A-type yttrium sesquioxide (P-3m1, #164) was studied in HSE06@PBE, where its computed band gap equals 5.90 eV. Measurements on Y2O3 (Ia-3) find a band gap of 5.6 eV (approximate). Within GGA-PBEsol, ordered AlP0.75As0.25 (I-42m, #121) (+1% biaxial strain in the (001) plane) is found to have a computed band gap of 1.27 eV. Within HSE06@PBE, anatase hafnium(IV) oxide is found to have a computed band gap of 6.21 eV. When HfO2 (phase not stated) is measured, the band gap is 5.5 eV. Within r²SCAN, ordered ScTa0.5Nb0.5O4 (P2, #3) is found to have a computed band gap of 4.15 eV. Within HSE06, ordered In0.5Ga0.5As (P3m1, #156) is found to have a computed band gap of 0.20 eV. Experiment gives In0.5Ga0.5As (alloy, F-43m) a band gap of 0.72 eV (polycrystal, 300 K, direct, n = 5e16 to 2.5e18 cm-3, photoconductivity). Within HSE06@PBE, a 2D form of Bi2 Sb4 Se6 Te3 (+2.4% biaxial strain in its plane) is found to have a computed band gap of 1.04 eV. Within PBE+D3(BJ), In2AlGaSb4 (P3m1) is found to have a computed band gap of 0.00 eV. Within HSE06@PBE, sodium bromide (Pm-3m, #221) (on the lattice of NaCl) is found to have a computed band gap of 4.49 eV. Experimentally, unstrained NaBr (NaCl structure, Fm-3m) has a band gap of 7.5 eV. Within GGA-PBE, Al8 Rb1 Y1 (C2/m, #12) is found to have a computed band gap of 0.00 eV. Within AM05, ordered Hf0.125Ti0.875Si (Fmmm, #69) (+3% biaxial strain in the (100) plane) is found to have a computed band gap of 0.00 eV. Within HSE06@PBE, YGaAl2N4 (P3m1) is found to have a computed band gap of 2.93 eV. Pt1 Ru5 (P-6m2, #187) was studied in GGA-PBE, where its computed band gap equals 0.00 eV. Within r²SCAN, ordered Mg2Si0.5Ge0.5 (P4/mmm, #123) is found to have a computed band gap of 0.31 eV. ordered Sn0.5Si0.5O2 (Cmmm, #65) was studied in GW (G0W0 from PBEsol), where its computed band gap equals 4.17 eV. Within PBE+D3, In3Tl2AlSb6 (C222) is found to have a computed band gap of 0.00 eV. Within GGA-PBE, lutetium disilicate (C2/m, #12) (+1% biaxial strain in the (001) plane) is found to have a computed band gap of 4.75 eV. In experiments on unstrained Lu2Si2O7 (C2/m), the optical gap is 7.15 eV (10 K, exciton peak in synchrotron VUV luminescence excitation). Within PBEsol0, HfTi2GeO8 (P2/m) is found to have a computed band gap of 3.98 eV. Within HSE06@PBE, Mg3 S5 Se1 Zn3 (P3m1, #156) (-0.75% uniaxial strain along [11-20]) is found to have a computed band gap of 2.85 eV. Within HSE06@PBE, germanium(IV) oxide (C222_1, #20) is found to have a computed band gap of 5.36 eV. When GeO2 (rutile, P42/mnm) is measured, the band gap is 4.6 eV. Br1 Cs1 Ge1 I2 (Pmmm, #47) (-1% uniaxial strain along [100]) was studied in GGA-PBEsol, where its computed band gap equals 1.36 eV. Within HSEsol, zinc tin trioxide (R32, #155) is found to have a computed band gap of 2.87 eV. Experimentally, ZnSnO3 (phase not stated) has a band gap of 3.5 eV (1e+20 carriers per cm³). Within r²SCAN, As2 In3 P1 (C222, #21) is found to have a computed band gap of 0.38 eV. Measurements on As2 In3 P1 (alloy, F-43m) find a band gap of 0.7 eV (0 K, transmission edge and photoluminescence). ordered In0.5Ga1.5O3 (Cm, #8) was studied in LDA, where its computed band gap equals 1.84 eV. As measured, In0.5Ga1.5O3 (alloy, monoclinic beta-Ga2O3 type (dominant), C2/m) has a band gap of 4.55 eV (film). Within GGA-PBE, a 2D form of hafnium(IV) sulfide is found to have a computed band gap of 1.35 eV. Within PBE+D3(BJ), ordered Mg0.4Cd0.4Hg0.2S (R3m, #160) is found to have a computed band gap of 0.95 eV. Al4 La1 Ti1 (P6/mmm, #191) (+3% uniaxial strain along [11-20]) was studied in r2SCAN+SOC, where its computed band gap equals 0.00 eV. Within HSE06, Al1 Ga1 In1 P3 (P3m1, #156) is found to have a computed band gap of 2.03 eV. Within GGA-PBE, ordered Ba0.5Sr0.25Ca0.25TiO3 (I4/mmm, #139) (-2% biaxial strain in the (110) plane) is found to have a computed band gap of 1.82 eV. Within r2SCAN+SOC, Ruddlesden–Popper Sr3Ti2O7 (I4/mmm) is found to have a computed band gap of 2.34 eV. Experimentally, Sr3Ti2O7 (I4/mmm) has a band gap of 3.2 eV (layered perovskite). Within HSE06@PBE, RbP2BiSe6 (P21) is found to have a computed band gap of 2.73 eV. ordered Sc0.5Al0.5N (P4/mmm, #123) was studied in GGA-PBEsol, where its computed band gap equals 0.58 eV. Within GW (G0W0 from PBE), antifluorite dimagnesium germanide (Fm-3m, #225) is found to have a computed band gap of 0.57 eV. Measurements on it find a band gap of 0.54 eV (antifluorite, 298 K, indirect).